Simulation summary

N12 predicts that Ti4Fe2IrRh (P4/mmm) has a density of states within about 0.2 eV of the Fermi level of 0.822 states/eV per atom, a spin polarisation near the Fermi level of 40.57 % and a largest spin moment on one atom of 1.088 μB.
PET-MAD-S 1.6+D3(BJ) (machine-learned potential) gives C6H22Br4N2Sn (P-1) a volume of 11 Å³ per atom.
When SrZnO2 (Pnma) is measured, the volume is 13.90 Å³/atom (diffraction). MACE-MPA-0 (machine-learned potential) gives strontium zinc oxide (SrZnO2) (R-3m) a volume of 19 Å³ per atom.
As measured, unstrained PdIn (B2, Pm-3m) has a band gap of 0 eV (a metal, no gap). optB86b-vdW gives PdIn (Pm-3m) (+3.6% biaxial strain in the (110) plane) a calculated band gap of 0.0 eV.
SG4 predicts that Pd2Ge (P4/nmm) (+1.2% biaxial strain in the (001) plane) has a density of states within about 0.2 eV of the Fermi level of 0.191 states/eV per atom, an energy relative to the unstrained cell of 3.307 meV/atom and a mean in-plane stress, positive in tension of 2.927 GPa.
LDA gives HgCd2SSe2 (Cm) a formation energy of -0.5 eV per atom.
GGA-PBEsol gives ScHfCoNi (F-43m) a volume of 15 Å³ per atom.
vdW-DF2 gives Zr4Ni5Pt3Sn4 (P-43m) a volume of 18 Å³ per atom.
rVV10 predicts that C16H11ClO (P1) (+1.5% [010] uniaxial strain) has a hole mass (harmonic mean over directions) of 2.716 m_e, an energy relative to the unstrained cell of 0.045 meV/atom and a uniaxial stress, positive in tension of 0.106 GPa.
GGA-PBEsol predicts that ZrTiV3Fe (R3m) has a volume of 15 Å³ per atom.
r2SCAN+D3(BJ) predicts that C2HgN2Se2 (P21/c) (-3% [010] uniaxial strain) has a calculated band gap of 2.3 eV.
N12 gives Ba3Ge4 (Immm) (at a pressure of 6 GPa) a calculated band gap of 0.0 eV.
TM predicts that Cs3OsO4 (I4/mmm) has a density of states within about 0.2 eV of the Fermi level of 0.655 states/eV per atom, a spin polarisation near the Fermi level of 99.97 % and a largest spin moment on one atom of 0.623 μB.
r²SCAN predicts that HfZrTi2O8 (P422) has a formation energy of -3.6 eV per atom.
SCAN+rVV10 predicts that Sb3Ga3N5As (P3m1) (at 2 GPa) has a density of states within about 0.4 eV of the Fermi level of 0.215 states/eV per atom.
GGA-PBE gives Zr9Mo4Fe (P63/mmc) a largest spin moment on one atom of 0.000 μB.